{"formula": "B19 TiAu", "sg": "Pmma", "experiment": "ordered moment 0.15 μB (orthorhombic Pmma, for Ti, neutron diffraction)", "xc": "PBE", "D(E) averaged from about 0.2 eV below to about 0.2 eV above E_F [states/eV per atom]": 0.938, "avg. Fermi velocity v_F [10⁵ m/s]": 3.203, "spin polarisation of the electronic states near the Fermi level [%]": 8.77, "largest atomic spin magnetic moment [μB]": 0.534}